| Formula | Space group | System | Functional | Remark | Result | measured |
|---|---|---|---|---|---|---|
| TiMo3S8 | P-6m2, hexagonal | (0001) biaxial strain, ε∥ = -3%, ε⊥ = 0 | r2SCAN+D3(BJ) | - | E(ε) − E(0) 30.66 meV per atom; average in-plane stress (σxx + σyy)/2 (tensile > 0) -9.316 GPa | - |
| Si3C2Ge | Pm, monoclinic | - | PET-OMat-S (machine-learned potential) | - | compression modulus 138 GPa | - |
| wurtzite gallium monophosphide | - | - | DFT-PBE | doubtful | low-frequency dielectric constant 12.5 | GaP (cubic, F-43m): static permittivity 11.1 |
| Nb2Se5 | I4/mmm, tetragonal | - | DFT-PBE | doubtful: it includes the strain energy of another functional's geometry | E_f -0.29 eV/atom | - |
| NiRu2Co | P-6m2, hexagonal | - | DFT-PBE | doubtful: it includes the strain energy of another functional's geometry | E_f 0.16 eV/atom | - |
| lithium nickel phosphate | R-3, rhombohedral | - | DFT-PBE | - | cell parameter a 4.830 Å; cell parameter along the c axis 23.45 Å; ρ_calc 3.378 g cm⁻³; mean nearest-neighbour distance 1.664 Å | - |
| Fe2Co2MnNi | P4/mmm | - | DFT-PBE | - | E_f -0.02 eV/atom | - |
| silicon monophosphide | - | atomically thin sheet, isotropic in-plane strain of +1% | DFT-r2SCAN | - | mean nearest-neighbour distance 2.269 Å; thickness between the outermost atoms 4.625 Å; minimum distance from Si to its nearest neighbors 2.264 Å; longest Si–X distance (X = first-shell neighbor) 2.364 Å | - |
| InGaAl2Sb4 | P1, triclinic | ordered, space group Cm, 46% unlike pairs | DFT-r2SCAN | - | cell parameter a 4.426 Å; length of lattice vector b 7.654 Å; cell parameter along the c axis 7.684 Å; ρ_calc 4.908 g cm⁻³; mean nearest-neighbour distance 2.682 Å | - |
| wurtzite magnesium telluride | - | - | revPBE | - | mean atomic volume 35.6 Å^3/atom | volume 32.42 Å³/atom (diffraction) |
| B3Al3As3Bi2Sb | Cm, monoclinic | - | MACE-MPA-0 (machine-learned potential) | - | compression modulus 68 GPa | - |
| ZB indium monophosphide | - | biaxial ε∥ = -1%, (001) plane | PBEsol+D3(BJ) | - | computed band gap Eg 0.77 eV | unstrained InP (cubic (-43m), F-43m): band gap 1.35 eV |
| Pb2SSe | - | atomically thin sheet, uniaxially strained in-plane by +2%, normal to a shortest lattice vector | DFT-PBEsol | doubtful | IP 4.28 eV | - |
| ZrRuGe2Si2 | C2 | -3% uniaxial strain along [010] | DFT-PBE | - | E(ε) − E(0) 5.521 meV per atom; uniaxial tensile stress (negative in compression) -3.989 GPa | - |
| rutile titanium(IV) oxide | - | biaxial ε∥ = +0.75%, (001) plane | SevenNet-l3i5 (machine-learned potential) | - | mean atomic volume 10.8 Å^3/atom | unstrained TiO2 (P42/mnm): volume 10.41 Å³/atom (diffraction) |
| Ta3Pb | Pm-3n, cubic | - | PET-OMAD-S (machine-learned potential) | - | E_f 0.25 eV/atom | - |
| sodium cuprate(III) | Cmc21, orthorhombic | - | SevenNet-l3i5 (machine-learned potential) | - | mean atomic volume 12.4 Å^3/atom | NaCuO2 (C2/m): volume 11.45 Å³/atom (diffraction) |
| simple cubic elemental tin | - | under an applied pressure of 2 GPa | SCAN | - | mean atomic volume 27.5 Å^3/atom | Sn (I41/amd) at ambient pressure: volume 27.06 Å³/atom (298 K, diffraction) |
| Na3LiS4 | P-3m1, trigonal | (0001) biaxial strain, ε∥ = +2.4%, ε⊥ = 0 | HSE06@PBE | - | computed Eg (direct) 2.480 eV | - |
| Pb6S5Se | P-3m1 | - | DFT-PBE | - | mean atomic volume 27.5 Å^3/atom | - |
| Ga2Ir | P4/mmm, tetragonal | - | SevenNet-l3i5 (machine-learned potential) | - | mean atomic volume 17.6 Å^3/atom | Ga2Ir (Cmcm): volume 15.32 Å³/atom (diffraction) |
| AgGaSeTe | P4mm | on the lattice of InGaSeTe | optB88-vdW | - | mean Fermi velocity ⟨vF⟩ 5.621 10⁵ m/s | - |
| chalcopyrite copper aluminium ditelluride | - | - | DFT-PBEsol | - | softest optical mode frequency at q = 0 (negative if unstable) 54.09 cm-1 | - |
| InGa3O6 | Cm, monoclinic | uniaxial strain ∥ [010]: +2.25%, transverse dimensions constant | DFT-PBE | - | mean nearest-neighbour distance 1.919 Å; minimum distance from O to its nearest neighbors 1.847 Å; longest O–X distance (X = first-shell neighbor) 2.243 Å | - |
| CrTiNbN3 | P3m1, trigonal | biaxial ε∥ = -3%, (0001) plane | DFT-PBEsol | - | cell parameter a 2.914 Å; cell parameter along the c axis 7.453 Å; ρ_calc 7.112 g cm⁻³; mean nearest-neighbour distance 2.063 Å; minimum distance from N to its nearest neighbors 2.017 Å; longest N–X distance (X = first-shell neighbor) 2.183 Å | - |
| SbGaAs2 | P3m1 | - | DFT (LDA) | - | mean density of states in a window of roughly ±0.2 eV centred on EF 0.167 states/eV per atom; mean Fermi velocity ⟨vF⟩ 5.815 10⁵ m/s; elastic modulus C11 89.00 GPa; elastic modulus C12 35.52 GPa; elastic modulus C13 19.97 GPa; elastic modulus C33 54.19 GPa | - |
| VMoSe2 | P-3m1 | - | DFT-PBE | doubtful | mean density of states in a window of roughly ±0.2 eV centred on EF 0.925 states/eV per atom; mean Fermi velocity ⟨vF⟩ 3.707 10⁵ m/s | - |
| Al4P3As | Amm2 | on the lattice of Al4P3Sb | DFT-PBE | - | softest optical mode frequency at q = 0 (negative if unstable) 93.70 cm-1 | - |
| Ca3MgF8 | Cmmm, orthorhombic | biaxial ε∥ = -3%, (010) plane | HSE06@PBE | - | computed Eg (direct) 8.986 eV | - |
| Bi2Sb4Se2Te7 | C2/m, monoclinic | uniaxial strain ∥ [010]: +2.4%, transverse dimensions constant | PBE+D3(BJ) | - | mean nearest-neighbour distance 3.012 Å; minimum distance from Sb to its nearest neighbors 2.969 Å; longest Sb–X distance (X = first-shell neighbor) 3.107 Å | - |
| Na2TaNbO6 | R3, rhombohedral | - | TPSS | doubtful: it includes the strain energy of another functional's geometry | E_f -2.59 eV/atom | - |
| TiSiO4 | F-43m | - | DFT-r2SCAN | - | E_f -3.11 eV/atom | - |